Calculated properties

Within HSE06, n = 2 Ruddlesden–Popper Sr3Ti2O7 ((100) in-plane biaxial strain of +1.5%, no out-of-plane cell relaxation) is found to have a calculated smallest direct gap of 3.701 eV, an energy relative to the unstrained cell of 5.762 meV/atom and a mean in-plane stress, positive in tension of 5.065 GPa.
Al2 Ti5 W1 in P-4m2, No. 115 was studied in PBEsol, where its density of states within about 0.2 eV of the Fermi level equals 1.516 states/eV per atom and its largest spin moment on one atom equals 0.000 μB.
Within r2SCAN+SOC, B2 lead telluride is found to have a density of states within about 0.2 eV of the Fermi level of 0.646 states/eV per atom and a mean Fermi velocity of 5.147 10⁵ m/s.
Within HSE06, Rb2CuAgHfTe4 in C222 (at 4 GPa) is found to have a longest distance from Te to its first shell of neighbours of 2.760 Å and a change in volume of -13.22 %.
C6 Cr3 Ti2 W1 in C2/m, No. 12 (-1.5% axial strain in the [010] direction) was studied in PBEsol, where its net magnetic moment equals 0.17 μB per atom.
Ni3 Pd2 Pt1 in R-3m, No. 166 was studied in MACE-MPA-0 (machine-learned potential), where its shear modulus (Hill average) equals 67.03 GPa, its Young's modulus (Hill average) equals 179.7 GPa, its elastic constant C11 equals 282.6 GPa, its elastic constant C12 equals 154.8 GPa, its elastic constant C13 equals 125.7 GPa and its elastic constant C33 equals 309.1 GPa.
Within r2SCAN+D3(BJ), sulfur (S) in P21/c, No. 14 is found to have a volume of 24.3 Å³ per atom. As measured, it has a volume of 24.30 Å³/atom (diffraction).
Bi3 O7 Pb1 in C2221, No. 20 was studied in optB88-vdW (remark: doubtful: it includes the strain energy of another functional's geometry), where its formation energy equals -1.17 eV per atom.
chromium sulfide bromide (CrSBr) in C2/m, No. 12 was studied in HSE06, where its net magnetic moment equals 1.00 μB per atom. Experimentally, CrSBr (orthorhombic layered van der Waals, Pmmn) has a saturation moment per atom of 0.9167 μB (single crystal, in a saturating field, magnetization).
Within HSE06, Fe3 Ge2 in R-3m, No. 166 (120° spin configuration) is found to have a calculated band gap of 0.00 eV.
carbon diselenide (CSe2) in R-3c, No. 167 (pressure: 1 GPa) was studied in PET-OMat-S+D3(BJ) (machine-learned potential), where its volume equals 26.0 Å³ per atom.
Within MACE-MPA-0 (machine-learned potential), PbFe2Cl6 in P-31m is found to have a shear modulus (Hill average) of 13.64 GPa, a Young's modulus (Hill average) of 36.36 GPa, an elastic constant C11 of 62.81 GPa, an elastic constant C12 of 32.48 GPa, an elastic constant C13 of 24.72 GPa and an elastic constant C33 of 44.52 GPa.
Ba2 Cu1 Fe2 N3 in C2/c, No. 15 was studied in r2SCAN, where its net magnetic moment equals 0.00 μB per atom.
Within MACE-MPA-0 (machine-learned potential), β-NiMn (biaxial ε∥ = +0.5%, (001) plane) is found to have an energy relative to the unstrained cell of 0.264 meV/atom and a mean in-plane stress, positive in tension of 0.685 GPa.
post-aragonite calcium carbonate (pressure: 6 GPa) was studied in LDA (remark: doubtful), where its hole mass (harmonic mean over directions) equals 1.323 m_e.
Within PBEsol, Al6 B1 In1 N8 in P3m1, No. 156 is found to have a formation energy of -1.07 eV per atom.